Calculated properties

Formula & Space group & System & Theory & Work function [eV] & experiment \\
\hline
η-AuSn4 & Ccce, No. 68 & (0 1 0) slab, 11.7 Å slab & r2SCAN+D3(BJ)+SOC & 4.1 & - \\
Ti4C2O & C2/m, No. 12 & (0 0 1) slab, 9.2 Å slab & r2SCAN meta-GGA & 4.5 & - \\
Ti3In3Al2 & - & (10-10) film, about 13 Å thick (on the ordered crystal's own axes), with Ga for the outermost Al & r2SCAN meta-GGA & 3.9 & - \\
TiTa2NbC4 & I-4m2 & (100) surface, 4.4 Å film & HSE06 hybrid DFT & 3.3 & - \\
MnRu2As & Fm-3m, No. 225 & (1 1 0) slab, 8.4 Å slab & DFT (PBEsol) & 4.7 & - \\
Sr5Au4Ge & P4/mmm, No. 123 & (1 0 1) slab, 11.0 Å slab & r2SCAN+SOC & 3.2 & - \\
Zr3Sn & - & (001) film, about 10 Å thick, with lead in place of the outermost tin & MGGAC & 4.2 & - \\
Sc2GaSn3 & - & (001) film, around 8 Å in thickness, indices relative to the ordered structure's axes, outermost Sn exchanged for Zn & DFT-LDA & 3.5 & - \\
Co2AuCu3Sn6 & P312, No. 149 & (11-20) slab, 7.0 Å slab & HSE06 hybrid DFT & 4.3 & - \\
LiInSe2 & R-3m & (10-10) surface, 7.9 Å film & r2SCAN meta-GGA & 5.4 & - \\
Mg3RhCu2In3 & - & (10-10) film, about 13 Å thick (on the ordered crystal's own axes), with Hg for the outermost In & DFT (PBEsol) & 4.2 & - \\
BaPd2Au & R-3m & (11-20) surface, 4.6 Å film & DFT (PBEsol) & 4.0 & - \\
TaNbSi & Fmmm, No. 69 & (1 1 0) slab, 6.6 Å slab & r2SCAN meta-GGA & 4.0 & - \\
Cs2IrFCl5 & I4mm, No. 107 & (1 0 0) slab, 10.7 Å slab & DFT (PBEsol) & 5.8 & - \\
cobalt metal & P6/mmm, No. 191 & (0001) slab, 6.4 Å slab & DFT (PBEsol) & 4.9 & Co (hcp, P63/mmc): work function 5.1 eV ((0001) face, 300 K, photoemission) \\
SrZnGa & P6_3/mmc, No. 194 & (11-20) slab, 6.8 Å slab & r2SCAN meta-GGA & 3.3 & - \\